Q: What does DFT-r2SCAN give for AlAu2LiZn (P3m1) (at the lattice parameters of MgAu2ZnAl)?
A: The average nearest-neighbor distance ⟨d_NN⟩ is 2.582 angstrom and the mean distance between the lithium site and the 12 closest atoms is 2.929 angstrom.

Task: estimate the SCAN+rVV10 result for Ga3B2NAs4 (R3m).
Answer: formation enthalpy -0.03 eV atom⁻¹

Q: What does r2SCAN+SOC give for MgCdGe2P4 (I-4)?
A: The reciprocal of the direction-averaged inverse hole effective mass is 0.282 m_e.

Task: estimate the DFT-r2SCAN result for Al3Os4Si (P4/mmm) (at the lattice parameters of Fe4Al3Si) (remark: doubtful: it relaxed to a cell whose proportions differ from the given one's by over 8%).
Answer: N(E) within ~0.2 eV of E_F 0.430 states/eV per atom

In experiments on CdSe (P63mc), the volume is 28.05 Å³/atom (diffraction).
Q: What does PET-OMat-S (machine-learned potential) give for CdSe (Pmmn)?
A: The average volume per atom is 32.8 Å3/atom.

Task: estimate the rMS-RPBEl result for Ca2MnN2 (C2/m).
Answer: magnetic moment 0.00 μB per atom

Task: estimate the DFT-HSE06 result for ZrTi2Ni3Si3 (P3m1).
Answer: calculated energy band gap 0.98 eV

Q: What does Stillinger-Weber (force field) give for ordered Cd0.8Zn0.2S (I-4m2)?
A: The single-crystal elastic constant C44 is 37.37 GPa, the ν_H is 0.262, the polycrystalline longitudinal sound velocity is 4.934 km/s, the speed of sound (shear waves, polycrystal) is 2.802 km/s and the Debye temperature derived from elastic moduli is 322.8 K.

Task: estimate the DFT-r2SCAN result for AgInSeTe (P1).
Answer: bulk modulus B_0 45 GPa

Q: What does DFT-HSE06 give for TiSn2 (I4/mmm)?
A: The calculated energy band gap is 0.00 eV.

Task: estimate the DFT-PBEsol result for AgAuBInS4 (I-4) (remark: doubtful: the cell and its end members may not have kept one structure).
Answer: mixing energy relative to Ag2InBS4 and Au2InBS4 in the I-4 structure -1.477 meV atom⁻¹

Q: What does rVV10 give for HfSe7TeW3 (P3m1)?
A: The lowest zone-center optical phonon frequency (negative if imaginary) is 12.67 cm-1.

Task: estimate the rVV10 result for CaMgIn2I6 (Pm) (remark: without LO-TO splitting).
Answer: maximum zone-center phonon frequency (no LO-TO splitting) 203 cm-1

Task: estimate the DFT-HSE06 result for HfNbRuZn (I4/mmm).
Answer: bulk modulus B_0 169 GPa

Q: What does DFT-HSE06 give for GeIr (Pnma)?
A: The N(E) within ~0.2 eV of E_F is 0.394 states/eV per atom.

When Nb2O5 (P2/m) is measured, the shear modulus is 58.5 GPa (polycrystal, 295 K, sonic resonance). When Nb2O5 (phase not stated) is measured, the Young's modulus is 150 GPa (ceramic, 293 K, hot pressed, approximate).
Task: estimate the PET-OMAD-S (machine-learned potential) result for Nb2O5 (C2/m) (remark: doubtful: a label or description may not fit the structure that was computed).
Answer: isotropic shear modulus μ (Hill approximation) 21.56 GPa and Young's modulus E in the Hill approximation 57.63 GPa

Q: What does DFT-r2SCAN give for CNNbW (I41md)?
A: The average volume per atom is 10.8 Å3/atom.

Q: What does DFT-r2SCAN give for Ga2InN4Sb (R3m)?
A: The average volume per atom is 13.9 Å3/atom.

Q: What does WC give for CaS2Sn (P4/nmm) (initially P21/m)?
A: The formation enthalpy is -1.33 eV atom⁻¹.

Q: What does DFT-PBEsol give for ordered Ba0.5Sr0.5PtO3 (Amm2)?
A: The reciprocal of the direction-averaged inverse hole effective mass is 1.658 m_e, the isotropic shear modulus μ (Hill approximation) is 66.57 GPa, the Young's modulus E in the Hill approximation is 174.9 GPa, the ν_H is 0.314 and the polycrystalline longitudinal sound velocity is 5.167 km/s.

Task: estimate the WC result for Ga2MgSe2Te2 (C2).
Answer: calculated energy band gap 1.40 eV

Task: estimate the HSEsol result for Al2In3NP4 (Imm2).
Answer: calculated energy band gap 0.75 eV

As measured, SrSnO3 (Pnma) has a volume of 13.07 Å³/atom (diffraction).
Q: What does DFT-HSE06 give for SrSnO3 (strontium tin oxide) (R-3)?
A: The average volume per atom is 14.7 Å3/atom.

Task: estimate the PET-OMat-S (machine-learned potential) result for Ga7P5As2 (R3m).
Answer: formation enthalpy -0.39 eV atom⁻¹

Q: What does DFT-PBEsol give for ordered Cd0.2Hg0.2Zn0.6Te (Imm2)?
A: The formation enthalpy is -0.33 eV atom⁻¹.

Q: What does DFT (LDA) give for Al2As3B (P3m1) (uniaxially strained by +1% along [0001])?
A: The strain energy per atom is 1.026 meV atom⁻¹ and the uniaxial stress σ (positive in tension) is 1.796 GPa.

Task: estimate the vdW-DF2 result for Al2NP (P3m1) (+1% equibiaxial strain in (0001)).
Answer: average volume per atom 16.1 Å3/atom

Task: estimate the MACE-MPA-0 (machine-learned potential) result for BrCs2INa2O (I4mm).
Answer: average volume per atom 33.8 Å3/atom

Q: What does DFT-r2SCAN give for BRu6Ti2 (Fm-3m)?
A: The calculated density is 9.811 g cm⁻³, the average nearest-neighbor distance ⟨d_NN⟩ is 2.219 angstrom, the length of lattice vector a is 7.844 angstrom and the mean distance between the titanium site and the 12 closest atoms is 2.775 angstrom.

Q: What does DFT-PBEsol give for AlHf2Rh6Sc3 (Immm)?
A: The calculated density is 9.858 g cm⁻³, the average nearest-neighbor distance ⟨d_NN⟩ is 2.713 angstrom, the length of lattice vector a is 4.518 angstrom, the lattice parameter b is 6.258 angstrom, the c is 13.54 angstrom and the average bond length from Hf to its 8 closest atoms is 2.752 angstrom.

Q: What does DFT-PBEsol give for BaInGa2Ge (Imm2)?
A: The N(E) within ~0.2 eV of E_F is 0.305 states/eV per atom, the isotropic shear modulus μ (Hill approximation) is 24.74 GPa, the Young's modulus E in the Hill approximation is 63.80 GPa, the direction-averaged ω_p is 4.463 eV, the orientation-averaged ρλ product is 21.98 10⁻¹⁶ Ω m² and the ν_H is 0.289.

Task: estimate the DFT-PBEsol result for AsInLi (P-3m1).
Answer: lowest zone-center optical phonon frequency (negative if imaginary) 48.35 cm-1